crystal; space group; system; lab value; functional; remark; result
Sn3PtS6Se2; P3m1; uniaxially strained by +2.4% along [11-20]; -; r2SCAN+D3(BJ); -; "total energy per atom referenced to zero strain 4.924 meV per atom; uniaxial stress σ (positive in tension) 2.839 GPa"
SrMg2Bi2; Fmmm; -; -; r2SCAN; -; cell volume per atom 31.1 Å3/atom
PdAuAgIn; Pmmm; cell parameters taken from PdAuCuIn; -; HSEsol+SOC; -; "DOS within ~0.2 eV of E_F 0.312 states/eV per atom; mean Fermi speed 8.939 10⁵ m/s"
NbIr2; I4/mmm; -; -; r2SCAN; -; E_form -0.20 eV per atom
ZrIn2Zn; I4/mmm; -; -; r2SCAN; -; E_form -0.24 eV per atom
Mg2GaAl2; P2/m; -; -; PBEsol; without LO-TO splitting; maximum zone-center phonon frequency (no LO-TO splitting) 330 1/cm
zinc-blende AlP; F-43m; +1% biaxial strain in the (110) plane, other dimensions held; unstrained AlP (F-43m): band gap 2.45 eV (300 K, indirect); r2SCAN; -; calculated band-gap energy 1.90 eV
BiO2; C2/c; uniaxially strained by +1% along [001]; -; r2SCAN; without LO-TO splitting; maximum zone-center phonon frequency (no LO-TO splitting) 659 1/cm
MgRh5; R32; biaxial ε_∥ = +2.4%, (0001) plane; -; r2SCAN+SOC; -; calculated band-gap energy 0.00 eV
w-BN; P63mc; +2.4% uniaxial strain along [11-20]; -; GFN1-xTB (tight binding); -; "total energy per atom referenced to zero strain 8.802 meV per atom; uniaxial stress σ (positive in tension) 19.53 GPa"
Ca3BeN2O; P4/mmm; -; -; MS1; -; cell volume per atom 14.6 Å3/atom
TiWSSe3; P3m1; -; -; HSE06; -; DOS within ~0.2 eV of E_F 0.207 states/eV per atom
Sr3Ag2Mg2P4; P-3m1; biaxial ε_∥ = +2%, (10-10) plane; -; CAM-B3LYP; -; calculated band-gap energy 3.26 eV
CaC4Se4; I41/amd; -; -; r2SCAN+D3(BJ); doubtful; total (electronic + ionic) dielectric constant 10.1
In2Ga2AlP5; I-4m2; -; -; PET-OMAD-S (machine-learned potential); -; cell volume per atom 22.2 Å3/atom
TiRhGa; P63/mmc; -; -; PET-OMAD-S (machine-learned potential); -; compression modulus 166 GPa
zinc-blende BP; F-43m; -; BP (F-43m): smallest direct gap 4.25 eV (film, photo- and electroreflectance); GW (G0W0 from PBE); -; calculated smallest direct gap 4.282 eV
Mg2HfO4; Fd-3m; 8 GPa; -; PBEsol; without LO-TO splitting; maximum zone-center phonon frequency (no LO-TO splitting) 816 1/cm
ordered Ta0.5Nb2.5V2; Amm2; -; -; PBEsol; -; "mass density 8.953 g cm⁻³; avg. NN distance r_NN 2.701 Å; lattice parameter a 4.455 Å; unit cell dimension b 4.443 Å; c-axis length 15.92 Å; mean separation ⟨d⟩ between tantalum and its 8 closest neighbors 2.766 Å"
SrPb3S4; R-3m; uniaxially strained by +0.5% along [1-100]; -; r2SCAN+rVV10; -; cell volume per atom 26.6 Å3/atom
Rb2K3LiO2Te; Pmm2; -; -; PBEsol; doubtful; "⟨ε_∞⟩ 3.481; directionally averaged long-wavelength refractive index 1.866"
Be2SSe; I-42d; -; -; DD-RSH-CAM; -; calculated smallest direct gap 4.155 eV
Sr3In2SnGe; Imm2; on the lattice of Sr3Al2SnGe; -; PBEsol; -; DOS within ~0.2 eV of E_F 0.297 states/eV per atom
Y2TaNbO8; P2; -; -; HSE06; -; E_form -3.36 eV per atom